DFT results

PBE+D3(BJ) run on W2Mo2S7Se (Cm), +2.4% biaxial strain parallel to (100) finished: electron effective mass m* = 0.68 m0
rigid-ion Morse (force field) run on magnesium monoxide (F-43m) (remark: without LO-TO splitting) finished: top zone-centre optical mode = 476 1/cm; vs experimental value: MgO (rocksalt, Fm-3m): highest zone-centre phonon = 396.5 cm⁻¹ (single crystal, 295 K, infrared reflectance)
PET-OMAD-S+D3(BJ) (machine-learned potential) run on Sb2Se2Te (R-3m) finished: lowest optical-branch frequency at the BZ center (negative for an imaginary mode) = 60.94 1/cm
PBE+D4 run on NaAuCl2 (Amm2), at the lattice parameters of NaAgCl2 (remark: doubtful) finished: DOS within ~0.2 eV of EF = 0.034 states/eV per atom
GFN1-xTB (tight binding) run on silver monoiodide (Fm-3m), +1.6% biaxial strain parallel to (001) finished: volume = 29 Å3/atom; vs experimental value: unstrained AgI (P6mm): volume = 34.45 Å³/atom (diffraction)
GGA-PBE run on Ti3SnO8 (C2/m), +1.2% biaxial strain in the (001) plane finished: directional harmonic mean hole mass ⟨1/mh*⟩⁻¹ = 2.398 m0
GGA-PBEsol run on CoNiSn2 (P-3m1) finished: density = 8.880 g/cc, mean nearest-neighbor separation = 2.556 Å, lattice parameter along the a axis = 3.879 Å, c lattice constant = 5.095 Å, average Ni-site bond length (8 nearest neighbors) = 2.578 Å
HSE06 run on Tl2PdCl4 (P4/mmm) finished: calculated minimum vertical band gap = 2.861 eV
GGA-PBE run on NbWReS6, nanosheet, +0.5% in-plane uniaxial strain perpendicular to the shortest lattice vector finished: EA = 4.4 eV
GGA-PBE run on pyrite-type RuS2 (Pa-3), -4.5% uniaxial strain along [111] finished: electron effective mass m* = 0.36 m0
AM05 run on YPtSb (F-43m) (remark: without LO-TO splitting) finished: top zone-centre optical mode = 185 1/cm
GGA-PBE run on CuPt-ordered InGaP2 (R3m), -0.75% biaxial strain parallel to (0001) finished: directional harmonic mean hole mass ⟨1/mh*⟩⁻¹ = 0.149 m0, energy relative to the unstrained structure = 1.289 meV per atom, ⟨σ∥⟩ (tension positive) = -1.106 GPa
GGA-PBEsol run on cobalt monoselenide (P63/mmc), under 4 GPa pressure finished: DOS within ~0.2 eV of EF = 0.876 states/eV per atom, average vF = 3.308 10⁵ m/s
PBE+D3(BJ) run on α-tin(II) oxide (P4/nmm), +2.4% biaxial strain parallel to (001) finished: volume = 18 Å3/atom; vs experimental value: unstrained SnO (P4/nmm): volume = 18.13 Å³/atom (296 K, diffraction)
PET-MAD-S 1.6 (machine-learned potential) run on W2MoO9 (P-3m1) finished: compression modulus = 213 GPa
GGA-PBEsol run on hafnium titanate (P21) finished: electron effective mass m* = 1.91 m0
SevenNet-l3i5 (machine-learned potential) run on Cs2AgPBr6 (P4/mmm) finished: volume = 33 Å3/atom
LDA run on ZrPCl (P3m1) finished: compression modulus = 36 GPa
GGA-PBEsol run on SnZnTe2 (P-4m2) finished: volume = 35 Å3/atom
r²SCAN run on low quartz (silicon(IV) oxide) (remark: doubtful: it includes the strain energy of another functional's geometry) finished: total-energy difference E − E_P213 = -7.91 meV per atom
HSE06@PBE run on rubidium aluminate (Fd-3m), +0.8% biaxial strain parallel to (001) finished: calculated bandgap energy = 5.1 eV
PET-MAD-S 1.6 (machine-learned potential) run on TaSbO5 (P2/m), ε_biax = +2.4% in the (001) plane, all other strains zero finished: energy relative to the unstrained structure = 22.19 meV per atom, ⟨σ∥⟩ (tension positive) = 11.61 GPa
PBE0@PBE run on AlGa2N3 (Cc) finished: calculated bandgap energy = 4.5 eV; vs experimental value: AlGa2N3 (alloy, P63mc): band gap = 4.09 eV (film, photoluminescence peak)
GGA-PBEsol run on In6GeS (P-6m2), under 2 GPa pressure finished: volume = 28 Å3/atom
MACE-MPA-0 (machine-learned potential) run on Si3GeP4SeO (P1) finished: formation energy per atom = -0.5 eV per atom
vdW-DF run on ZrTaCSi (R3m) (remark: doubtful: it includes the strain energy of another functional's geometry) finished: formation energy per atom = -0.5 eV per atom
GGA-PBEsol run on NaCuO (I4/mmm) finished: directional harmonic mean hole mass ⟨1/mh*⟩⁻¹ = 3.350 m0
GGA-PBE run on LiBSe2 (R3m) finished: formation energy per atom = -0.3 eV per atom
HSE06@PBE run on MgCdZn2O4 (Amm2), under uniaxial strain of +1.6% in the [010] direction finished: calculated minimum vertical band gap = 2.260 eV
PET-OMat-S (machine-learned potential) run on HfSnO4 (Cmmm), under uniaxial strain of -0.5% in the [001] direction finished: volume = 13 Å3/atom
GGA-PBEsol run on TiNbCo6 (P-6m2), under +2.25% shear between [0001] and [1-100] finished: mean nearest-neighbor separation = 2.434 Å, shortest Ti–X distance (X in the first shell) = 2.509 Å, longest Ti bond length in the first coordination shell = 2.569 Å
r²SCAN run on Ag3VO4 (C2/c) finished: shortest O–X distance (X in the first shell) = 1.725 Å, longest O bond length in the first coordination shell = 1.740 Å